{"formula": "La3Ir3Si2", "sg": "Pnma", "xc": "DFT-r2SCAN", "magnetic moment [μB per atom]": 0.00}
{"formula": "tetragonal CaMg3SiN4", "sg": "I4_1/a", "xc": "r2SCANh", "formation energy [eV per atom]": -1.21}
{"formula": "trigonal PrHfSbO6", "sg": "P312", "xc": "DFT-r2SCAN", "lattice thermal conductivity along a at 300 K by the Boltzmann equation in r2SCAN [W/(m K)]": 6.93, "lattice thermal conductivity along b at 300 K by the Boltzmann equation in r2SCAN [W/(m K)]": 6.93, "lattice thermal conductivity along c at 300 K by the Boltzmann equation in r2SCAN [W/(m K)]": 5.10, "free path beyond which half of the heat is carried at 300 K by the Boltzmann equation in r2SCAN [nm]": 29.9, "mean lattice thermal conductivity with one isotope of each element at 300 K by the Boltzmann equation in r2SCAN [W/(m K)]": 6.33, "share of the heat-carrying phonons' scattering that is by four-phonon collisions at 300 K by the Boltzmann equation in r2SCAN [%]": 4.2}
{"formula": "cubic ordered Mg0.75Zn0.25S", "sg": "P-43m", "xc": "HSEsol", "calculated band gap [eV]": 4.03}
{"formula": "monoclinic LiFeMoO4Cl", "sg": "P2_1/m", "xc": "r2SCAN+U", "density [g/cm³]": 3.47, "energy above competing phases [meV/atom]": 0}
{"formula": "NaCuZrS3", "sg": "Cmcm", "xc": "DFT-HSE06", "calculated band gap [eV]": 1.40, "experiment": "band gap 1.4 eV (powder, diffuse reflectance)"}
{"formula": "Tb2Fe3Al", "sg": "R-3m", "case": "j: 1.1, double counting: fixed, bands: r2scan, kelvin: 600", "xc": "r2SCAN+DMFT at 600 K with J = 1.1 eV and a fixed double counting, paramagnetic, with an assumed rate for phonons", "paramagnet's resistivity at 600 K by DMFT [μΩ cm]": 121}
{"formula": "tetragonal MgHfPd", "sg": "P4/nmm", "xc": "r2SCAN, for the best-conducting or the mean polarisation", "remark": "above a zero of ε1 at 1.54 eV that is too damped to count", "energy of the lowest plasmon for the best-conducting or the mean polarisation [eV]": 12.20}
{"formula": "kotulskite (PdTe)", "sg": "P6_3/mmc", "xc": "DFT-r2SCAN", "density [g/cm³]": 8.94, "energy above competing phases [meV/atom]": 23, "cohesive energy [eV/atom]": 3.54, "states at Fermi level [per eV per atom]": 0.53, "experiment": "density 9.18 g/cm³ (kotulskite, nickeline type), cohesive energy 626 kJ/mol (heats of formation)"}
{"formula": "monoclinic CdGa4Sb4Se", "sg": "Cm", "xc": "DFT-r2SCAN", "density [g/cm³]": 5.51, "energy above competing phases [meV/atom]": 26, "cohesive energy [eV/atom]": 2.83}
{"formula": "anti-ThCr2Si2-type Gd2BiO2", "xc": "DFT-r2SCAN", "bulk modulus [GPa]": 73}
{"formula": "tetragonal CaLa2Cu2O6", "sg": "I4/mmm", "xc": "r2SCAN+U", "bulk modulus [GPa]": 145}
{"formula": "Ge2Te3", "sg": "R-3m", "case": "temperature: 300", "xc": "Boltzmann equation in r2SCAN+rVV10", "remark": "relaxed again to a c axis 9% longer than its try's", "mean width of the phonons, as a share of their frequency, in r2SCAN with dispersion forces at 300 K [%]": 3.1, "share of the lattice thermal conductivity that is tunnelling between modes at 300 K by the Boltzmann equation in r2SCAN [%]": 6.56}
{"formula": "rhombohedral LaYMg6", "sg": "R-3m", "xc": "r2SCAN, from the Fermi surface", "mean plasma frequency [eV]": 3.93}
{"formula": "MoF3", "sg": "R-3c", "xc": "r2SCAN+U", "remark": "without scattering by spins", "lattice thermal conductivity along a at 300 K by the Boltzmann equation in r2SCAN+U [W/(m K)]": 7.32, "lattice thermal conductivity along b at 300 K by the Boltzmann equation in r2SCAN+U [W/(m K)]": 7.32, "lattice thermal conductivity along c at 300 K by the Boltzmann equation in r2SCAN+U [W/(m K)]": 12.78, "lattice thermal conductivity in its best direction at 300 K by the Boltzmann equation in r2SCAN+U [W/(m K)]": 12.78, "mean lattice thermal conductivity with one isotope of each element at 300 K by the Boltzmann equation in r2SCAN+U [W/(m K)]": 9.21}
{"formula": "monoclinic Sr3Ac2Ge4", "sg": "P2_1/c", "xc": "DFT-r2SCAN", "density [g/cm³]": 5.98, "energy above competing phases [meV/atom]": -23, "cohesive energy [eV/atom]": 3.90}
{"formula": "orthorhombic MgHg2Se2S", "sg": "Cmc2_1", "xc": "strained cells' levels (r2SCAN, without spin-orbit coupling)", "holes' deformation potential [eV]": 1.5}
{"formula": "stannite-type CuZn2GaSe4", "case": "temperature: 300", "xc": "DFT-PBEsol", "lattice thermal conductivity in its best direction at 300 K by the Boltzmann equation in PBEsol [W/(m K)]": 11.02, "mean lattice thermal conductivity with one isotope of each element at 300 K by the Boltzmann equation in PBEsol [W/(m K)]": 10.98, "share of the heat-carrying phonons' scattering that is by four-phonon collisions at 300 K by the Boltzmann equation in PBEsol [%]": 14.8, "free path beyond which half of the heat is carried at 300 K by the Boltzmann equation in PBEsol [nm]": 187.6, "lattice thermal conductivity along a at 300 K by the Boltzmann equation in PBEsol [W/(m K)]": 10.63, "lattice thermal conductivity along b at 300 K by the Boltzmann equation in PBEsol [W/(m K)]": 10.63}
{"formula": "KLiSi2O5", "sg": "P21", "case": "(100) surface", "xc": "DFT-r2SCAN", "ionization energy [eV]": 5.00}
{"formula": "hexagonal Hf6RePb2", "sg": "P-62m", "case": "(11-21)-oriented surface", "xc": "r2SCAN+rVV10", "surface energy [J/m²]": 1.94}
{"formula": "trirutile MgTa2O6", "xc": "G0W0@r2SCAN", "calculated excess of the least direct gap over the band gap by G0W0, before the exciton [eV]": 0.05}
{"formula": "orthorhombic ordered Ge0.125Si0.875O2", "sg": "Immm", "xc": "Boltzmann equation in r2SCAN", "ratio of the best direction's lattice thermal conductivity to the worst's at 300 K by the Boltzmann equation in r2SCAN": 1.19, "lattice thermal conductivity in its worst direction at 300 K by the Boltzmann equation in r2SCAN [W/(m K)]": 41.81, "mean width of the phonons, as a share of their frequency, at 300 K by the Boltzmann equation in r2SCAN [%]": 0.50, "mean lattice thermal conductivity at 300 K by the Boltzmann equation in r2SCAN [W/(m K)]": 45.35}
{"formula": "monoclinic Cd4GeS6", "sg": "Cc", "xc": "DFT-r2SCAN", "lattice thermal conductivity along a at 300 K by the Boltzmann equation in r2SCAN [W/(m K)]": 1.40, "lattice thermal conductivity along b at 300 K by the Boltzmann equation in r2SCAN [W/(m K)]": 1.05, "lattice thermal conductivity along c at 300 K by the Boltzmann equation in r2SCAN [W/(m K)]": 1.34, "free path beyond which half of the heat is carried at 300 K by the Boltzmann equation in r2SCAN [nm]": 79.2, "mean lattice thermal conductivity with one isotope of each element at 300 K by the Boltzmann equation in r2SCAN [W/(m K)]": 1.26, "share of the heat-carrying phonons' scattering that is by four-phonon collisions at 300 K by the Boltzmann equation in r2SCAN [%]": 27.2}
{"formula": "orthorhombic CaMnSnO4", "sg": "Pnma", "xc": "r2SCAN+U with independent particles and r2SCAN+U's gap, where absorption reaches 1 per μm", "remark": "0.80 eV above the gap", "photon energy at which absorption reaches 1 per μm [eV]": 1.32}
{"formula": "HoNi2Si3", "sg": "I4/mmm", "xc": "DFT-r2SCAN", "ratio of the second-greatest to the greatest of the three principal plasma energies": 1, "share of sunlight that a flat surface absorbs [%]": 46, "transmittance of daylight through a film 10 nm thick [%]": 35, "plasmonic quality −ε1/ε2 at 300 nm": 0.00, "reflectance at 300 nm [%]": 46, "contrast of the reflectance between polarisations at 300 nm [points]": 4}
{"formula": "monoclinic MgBe2Te3", "sg": "Cc", "xc": "AMSET without the carriers' screening of phonons (r2SCAN's bands fitted to HSE06's, with spin-orbit coupling)", "share of polar phonons in the pure crystal's scattering of holes at 900 K [%]": 92, "ratio of the best axis's peak power factor with holes at 900 K by AMSET to the worst axis's at that doping": 1.1, "peak power factor with holes at 900 K by AMSET along the best axis [μW/(cm K²)]": 16.4, "conductivity with 10¹⁹ holes per cm³ at 900 K by AMSET [S/cm]": 28, "mobility with 10¹⁹ holes per cm³ at 900 K by AMSET [cm²/(V s)]": 17}
{"formula": "Y4PdCd", "sg": "F-43m", "xc": "r2SCAN, from the Fermi surface", "mean plasma frequency [eV]": 1.44}
{"formula": "monoclinic AsTeSe4", "sg": "C2/m", "xc": "r2SCAN+D4", "bulk modulus [GPa]": 34}
{"formula": "trigonal GaSnO3", "sg": "P-31m", "xc": "a model fitted to full electron-phonon transport (PBEsol, on bands fitted to HSE06's)", "best power factor with electrons, as a mean over directions, by a model fitted to full matrix elements [μW/(cm K²)]": 3.5}
{"formula": "orthorhombic Sr3LaMnCrO8", "sg": "Amm2", "xc": "r2SCAN+U", "calculated least direct gap [eV]": 2.17}
{"formula": "Nb4CuSi", "sg": "P4/mcc", "xc": "DFT-r2SCAN", "density [g/cm³]": 7.93, "energy above competing phases [meV/atom]": 52, "cohesive energy [eV/atom]": 6.00, "states at Fermi level [per eV per atom]": 0.85}
{"formula": "tetragonal Y3Ge6N11", "sg": "P4bm", "xc": "r2SCAN with independent particles and HSE06's gap, at long wavelengths", "long-wave birefringence by independent particles": 0.013, "long-wave refractive index by independent particles": 2.23}